r2SCAN meta-GGA predicts that MgSeO4 [Cmcm] has a cell volume per atom of 12.1 Å³/atom.

r2SCAN meta-GGA predicts that monoclinic BeSO4 [#9] has a cell volume per atom of 11.9 Å³/atom. Measurements on BeSO4 (I-4) find a volume of 11.59 Å³/atom (diffraction).

DFT (PBE) gives tetragonal AuKBr4 [#140] a cell volume per atom of 36.8 Å³/atom. When AuKBr4 (P21/c) is measured, the volume is 31.79 Å³/atom (293 K, diffraction).

r2SCAN+rVV10 gives simple hexagonal P a cell volume per atom of 14.6 Å³/atom. When P (Cmce) is measured, the volume is 19.03 Å³/atom (293 K, diffraction).

r2SCAN meta-GGA predicts that tetragonal Mn3MgC [#99] has a cell volume per atom of 13.4 Å³/atom.

r2SCAN+rVV10 predicts that monoclinic H3O7UP [#7] has a cell volume per atom of 12.8 Å³/atom.

r2SCAN meta-GGA predicts that hexagonal TlPd2Sb [#187] has a cell volume per atom of 20.9 Å³/atom.

DFT (PBE) predicts that PbO2 [Pnma] has a cell volume per atom of 13.3 Å³/atom. Measurements on PbO2 (P42/mnm) find a volume of 13.88 Å³/atom (diffraction).

r2SCAN meta-GGA gives orthorhombic CoF4 [#64] a cell volume per atom of 12.2 Å³/atom.

r2SCAN meta-GGA predicts that Cs2KMg3P3 [P-62m] has a cell volume per atom of 31.2 Å³/atom.

r2SCAN+rVV10 predicts that hexagonal TlPt [#191] has a cell volume per atom of 21.5 Å³/atom.

r2SCAN+rVV10 predicts that monoclinic Ba3O2F4 [#12] has a cell volume per atom of 18.3 Å³/atom.

r2SCAN meta-GGA gives cubic V4Mn3NaO12 [#204] a cell volume per atom of 9.8 Å³/atom.

r2SCAN meta-GGA gives monoclinic CoFeAs4 [#10] a cell volume per atom of 15.3 Å³/atom.

r2SCAN+rVV10 predicts that vacancy-ordered double perovskite SnCs2Br6 has a cell volume per atom of 34.9 Å³/atom.

r2SCAN meta-GGA gives tetragonal Gd4PbSe3 [#139] a cell volume per atom of 26.7 Å³/atom.

r2SCAN+rVV10 predicts that trigonal Cr3SeI7 [#156] has a cell volume per atom of 31.3 Å³/atom.

r2SCAN meta-GGA predicts that monoclinic MoO2 has a cell volume per atom of 10.9 Å³/atom. Experimentally, it has a volume of 10.96 Å³/atom (diffraction).

DFT (PBE) predicts that orthorhombic RuTiSi [#46] has a cell volume per atom of 14.3 Å³/atom. In experiments on RuTiSi (Ima2), the volume is 14.16 Å³/atom (diffraction).

r2SCAN meta-GGA gives cubic Ni3Mn4Sb4 [#215] a cell volume per atom of 18.2 Å³/atom.

r2SCAN meta-GGA gives Sc2Hf5O13 [P1] a cell volume per atom of 11.3 Å³/atom.

DFT (PBE) predicts that tetragonal Al4IrTbSi2 [#123] has a cell volume per atom of 17.9 Å³/atom.

r2SCAN+rVV10 gives tetragonal CoLiSe2 [#122] a cell volume per atom of 21.6 Å³/atom.

DFT (PBE) gives tetragonal Cu2La5O10 [#139] a cell volume per atom of 14.9 Å³/atom.

r2SCAN meta-GGA gives monoclinic MgBiF7 [#15] a cell volume per atom of 12.2 Å³/atom.

r2SCAN+U predicts that SrV2(P2)(PO4)2 [C2/m] has a cell volume per atom of 15.6 Å³/atom.

r2SCAN+rVV10 gives orthorhombic YbRbBr3 [#62] a cell volume per atom of 34.0 Å³/atom.

DFT (PBE) gives Cs2PbO3 [Cmc21] a cell volume per atom of 23.7 Å³/atom.

PBE+D3 predicts that Li4SrCa5 [R-3m] has a cell volume per atom of 33.0 Å³/atom.

r2SCAN meta-GGA gives rhombohedral Ga2AcLaO6 [#155] a cell volume per atom of 12.1 Å³/atom.

r2SCAN+U gives monoclinic Co2ClF5 [#5] a cell volume per atom of 13.7 Å³/atom.

r2SCAN meta-GGA predicts that cubic ThMn7O12 [#204] has a cell volume per atom of 10.5 Å³/atom.